First-principles data

We ran GGA-PBEsol on intermetallic ZrNi$_{7}$ (space group P$\bar{6}$m2) (in the NbNi$_{7}$ lattice) and found that its total magnetic moment per atom is 0.14 μ_B/atom.
When CsCl-type CoSi (space group Pm$\bar{3}$m) (biaxially strained by -3% in the (001) plane) is calculated with r2SCAN-L, the total magnetic moment per atom is 0.30 μ_B/atom.
We ran r²SCAN on intermetallic AuAl (space group P2$_{1}$/m) and found that its bulk modulus B is 119 GPa.
We ran LDA on rutile GeO2 (space group P42/mnm) and found that its relative permittivity ε$_{r}$ (electronic contribution, averaged over directions) is 4.433 and its directionally averaged long-wavelength refractive index is 2.105. When GeO2 (P42/mnm) is measured, the electronic permittivity is 4.1 (in the basal plane) and the refractive index is 2.05 (tetragonal, rutile).